(NH3OH)2SiF6·2H2O (C2/c): calculated and measured properties

Volume
- calculated, r²SCAN+rVV10: 7.63 Å³/atom
- expt.: 8.07 Å³/atom (diffraction)